DFT results

In the lab, CaSi2O5 (C2/c) shows a = 6.342 Å (single crystal, single-crystal X-ray diffraction at room pressure, on the paper's own axes).
Q: What does BLYP give for titanite-type CaSi<sub>2</sub>O<sub>5</sub> (C2/c, #15)?
A: The lattice parameter along the a axis is 6.505 angstrom, the unit-cell edge length b is 8.520 angstrom, the lattice parameter c is 6.685 angstrom and the β is 113.91 degrees.

When MnSO4 (Cmcm) is measured, a = 5.267, b = 8.046, c = 6.848 Å (diffraction, on the paper's own axes).
Task: estimate the r2SCAN0 result for MnSO4 (Cmcm).
Answer: lattice parameter along the a axis 5.255 angstrom, unit-cell edge length b 8.044 angstrom and lattice parameter c 6.790 angstrom